Calculations on Pt3PdCoNiSi6 in Pm with MACE-MPA-0 (machine-learned potential) yield a V/N of 13.5 Å^3/atom. With PET-OMAD-S+D3(BJ) (machine-learned potential), we obtain for InBiTeSe in P3m1 (3/3 superlattice) a V/N of 27.9 Å^3/atom. Calculations on ordered BaZr0.5Ti0.5O3 in P4/mmm (1/1 superlattice) with r²SCAN yield a V/N of 13.9 Å^3/atom. With PET-OMat-S (machine-learned potential), we obtain for B4SbAsP2 in Pm (2 + 2 superlattice) a V/N of 13.8 Å^3/atom. With HSE, we obtain for ordered Pd2Te0.5S0.5 in P-6m2 (1/1 superlattice) a V/N of 17.6 Å^3/atom. With PET-OMat-S (machine-learned potential), we obtain for Fe3CoPt2 in P2/m a V/N of 13.2 Å^3/atom. Calculations on Nb2Co3Ge in P6_3/mmc with GGA-PBEsol yield a V/N of 12.8 Å^3/atom. With GGA-PBEsol, we obtain for MoPt2 in I4/mmm a V/N of 15.0 Å^3/atom. Experiment gives MoPt2 (Immm) a volume of 14.77 Å³/atom (diffraction). With GGA-PBEsol, we obtain for CsKCAs2 in C2/m (2/2 superlattice) a V/N of 35.0 Å^3/atom. With PET-MAD-S 1.6 (machine-learned potential), we obtain for HfAuGa in F-43m a V/N of 20.0 Å^3/atom. Calculations on NaCuMnTeSe in P3m1 (1/1 superlattice) with SevenNet-0 (machine-learned potential) yield a V/N of 23.5 Å^3/atom. Calculations on Ge2HfZrO6 in Pm (1 + 1 superlattice) with SevenNet-l3i5 (machine-learned potential) yield a V/N of 14.8 Å^3/atom. Calculations on Hf2NiCu3Al2 in P3m1 with PET-OMat-S (machine-learned potential) yield a V/N of 15.0 Å^3/atom. Calculations on W2B in Pbcn with r²SCAN yield a V/N of 13.1 Å^3/atom. In the lab, W2B (I4/mcm) shows a volume of 12.26 Å³/atom (diffraction). Calculations on epsilon-Ag3Sn with r²SCAN yield a V/N of 18.8 Å^3/atom. Measurements on it find a volume of 18.49 Å³/atom (diffraction). With PET-OMAD-S (machine-learned potential), we obtain for MoWB in P4/nbm (2/2 superlattice) a V/N of 12.1 Å^3/atom. With r²SCAN, we obtain for V2SnSb in Pmma (2/2 superlattice) a V/N of 19.5 Å^3/atom. Calculations on TaNbGa in I4mm with GGA-PBEsol yield a V/N of 16.8 Å^3/atom. Calculations on TaWRh4Ni2 in Amm2 (3/3 superlattice) with r²SCAN yield a V/N of 13.5 Å^3/atom. With r²SCAN, we obtain for Y4PdPtAl2 in Pmm2 (2/2 superlattice) a V/N of 23.6 Å^3/atom. With r²SCAN, we obtain for Zr3Ta3Al2 in R32 a V/N of 19.2 Å^3/atom. Calculations on Sc2NiRuGa2 in Pmma (1/1 superlattice) with HSE yield a V/N of 15.8 Å^3/atom. With PET-OMAD-S+D3(BJ) (machine-learned potential), we obtain for chalcopyrite ZnSiP2 a V/N of 18.2 Å^3/atom. Calculations on NbSeSH in R3m (1 + 1 superlattice) with rev-vdW-DF2 yield a V/N of 15.8 Å^3/atom. With GGA-PBEsol, we obtain for BaCaZrPbO6 in Cm (1/1 superlattice) a V/N of 14.2 Å^3/atom. With GGA-PBEsol, we obtain for CrMnAsP in Pm (1/1 superlattice) a V/N of 12.8 Å^3/atom. Calculations on Cu2CdGeS4 in I-42m with r²SCAN yield a V/N of 19.8 Å^3/atom. In the lab, Cu2CdGeS4 (Pmn21) shows a volume of 19.85 Å³/atom (diffraction). With PET-MAD-S 1.6 (machine-learned potential), we obtain for ordered CaMgTa0.5Nb0.5N3 in P1 (2/2 superlattice) a V/N of 14.0 Å^3/atom. With PET-OMat-S (machine-learned potential), we obtain for InBAl4P2Sb4 in Pmm2 (1/1 superlattice) a V/N of 25.7 Å^3/atom. With HSE, we obtain for ordered AlGaSe1.5S0.5Te in Cm (1/1 superlattice) a V/N of 28.3 Å^3/atom. With GGA-PBEsol, we obtain for Mg2YGe2 in I4/mmm a V/N of 20.6 Å^3/atom. With GGA-PBEsol, we obtain for GeZrO3 in R3m a V/N of 14.2 Å^3/atom.